revPBE+D3(BJ) predicts that GaB3P4 in P-43m has a mean atomic volume of 13.1 Å3/atom.

PET-OMat-S (machine-learned potential) predicts that Cs2PtC2 in P-3m1 has a mean atomic volume of 30.1 Å3/atom. Measurements on Cs2PtC2 (P-3m1) find a volume of 28.71 Å³/atom (diffraction).